C12H10Cl2HgN2O4 (P-1): calculated and measured properties

Volume. Calculations give 11.21 Å³/atom with HSE06+D3(BJ), 11.3 Å³/atom with PET-OMat-S+D3(BJ) (machine-learned potential), 10.38 Å³/atom with SevenNet-l3i5+D3(BJ) (machine-learned potential), 10.86 Å³/atom with r²SCAN+rVV10, 11.38 Å³/atom with HSE06+D3, 11.1 Å³/atom with rVV10, 11 Å³/atom with r²SCAN+D3(BJ), 11.15 Å³/atom with r²SCAN+D3(BJ)-ATM and 11.13 Å³/atom with PET-MAD-S 1.6+D3(BJ) (machine-learned potential). Experiment gives 11.63 Å³/atom (298 K, diffraction).